Computed values

[SevenNet-l3i5 (machine-learned potential)] Al3As2Sb [P3m1], uniaxial strain ε = +1.5% along [1-100]: average volume per atom = 25.9 Å^3/atom
[PET-OMat-S (machine-learned potential)] LiIrAu [Imma], uniaxial strain ε = -3.6% along [100]: average volume per atom = 17.6 Å^3/atom
[PET-MAD-S 1.6 (machine-learned potential)] MgAgAl2 [P-6m2], P = 6 GPa: average volume per atom = 20.8 Å^3/atom
[MACE-MPA-0 (machine-learned potential)] La2NiO4 [Fmmm]: average volume per atom = 13.6 Å^3/atom; vs observed: La2NiO4 (Cmce): volume 13.46 Å³/atom (diffraction)
[DFT (PBE)] V2RuCoSi2 [Pmn2_1]: average volume per atom = 12.9 Å^3/atom
[DFT (PBEsol)] ZrTi2PtSi4 [Pm], -0.5% equibiaxial strain in (001): average volume per atom = 15.4 Å^3/atom
[DFT (PBEsol)] PbSb2O6-type CaSb2O6 [P-31m], +2.4% biaxial strain in the (10-10) plane: average volume per atom = 13.9 Å^3/atom; vs observed: unstrained CaSb2O6 (P-31m): volume 13.27 Å³/atom (294 K, diffraction)
[r2SCAN meta-GGA] Ag5SnPbO6 [P312], uniaxial strain ε = -2.25% along [11-20]: average volume per atom = 14.6 Å^3/atom
[DFT (PBE)] cuprite copper(I) oxide: average volume per atom = 13.5 Å^3/atom; vs observed: volume 12.96 Å³/atom (diffraction)
[RPBE] Rh2NiCu2Al5 [C2/m], -1.6% uniaxial strain along [010]: average volume per atom = 14.3 Å^3/atom
[PET-OMAD-S (machine-learned potential)] ordered Ge0.75Si0.25O2 [Cmmm], +3% equibiaxial strain in (001): average volume per atom = 9.4 Å^3/atom
[DFT (PBE)] Cd6SSe5 [C2/m]: average volume per atom = 23.2 Å^3/atom
[MACE-MPA-0 (machine-learned potential)] In6Sn [C2/m], -1.5% equibiaxial strain in (001) (remark: doubtful: it relaxed to a cell whose proportions differ from the given one's by over 8%): average volume per atom = 27.1 Å^3/atom
[GFN1-xTB (tight binding)] GaAl3PAs3 [Cm], uniaxial strain ε = +1.6% along [010]: average volume per atom = 22.1 Å^3/atom
[DFT (PBE)] Co2NiCu [P-6m2]: average volume per atom = 11.2 Å^3/atom
[r2SCAN meta-GGA] HfNbO4 [Cmmm]: average volume per atom = 12.2 Å^3/atom
[SevenNet-0 (machine-learned potential)] LaAgOSe [I41md]: average volume per atom = 20.8 Å^3/atom
[DFT (PBEsol)] Cd2ScAl3O8 [R-3m]: average volume per atom = 11.1 Å^3/atom
[PET-OMAD-S (machine-learned potential)] InGa2PBi2 [I-4m2], -3% biaxial strain in the (001) plane: average volume per atom = 28.4 Å^3/atom
[PET-MAD-S 1.6 (machine-learned potential)] In3Ga2Al3P8 [Cm], -1.5% biaxial strain in the (001) plane: average volume per atom = 21.8 Å^3/atom
[DFT (PBE)] ordered Si0.5Ge0.375Sn0.125 [Cm]: average volume per atom = 23.4 Å^3/atom
[DFT (PBEsol)] Li4Fe3CoS8 [R-3m]: average volume per atom = 14.0 Å^3/atom
[PET-MAD-S 1.6+D3(BJ) (machine-learned potential)] WSSe [R3m], P = 3 GPa: average volume per atom = 18.1 Å^3/atom
[CHGNet 0.3.0 (machine-learned potential)] CoZnOS [P3m1]: average volume per atom = 15.8 Å^3/atom
[r2SCAN meta-GGA] SnPbSi [P3m1]: average volume per atom = 32.0 Å^3/atom
[r2SCAN meta-GGA] BaGeCO [P3m1]: average volume per atom = 20.7 Å^3/atom
[optB88-vdW] CuAl3 [Pm-3m]: average volume per atom = 15.2 Å^3/atom
[DFT (PBE)] PbRuO4 [Cmmm]: average volume per atom = 13.0 Å^3/atom
[DFT (PBE)] Ba2Sn2Se3S [I4/mmm], P = 1 GPa: average volume per atom = 31.8 Å^3/atom
[PET-OMAD-S (machine-learned potential)] D022 NbAl3 [I4/mmm]: average volume per atom = 15.7 Å^3/atom
[SevenNet-0 (machine-learned potential)] LiAlPb2O6 [P4/mmm]: average volume per atom = 14.3 Å^3/atom
[SevenNet-l3i5 (machine-learned potential)] AlNbO4 [I41/a]: average volume per atom = 10.0 Å^3/atom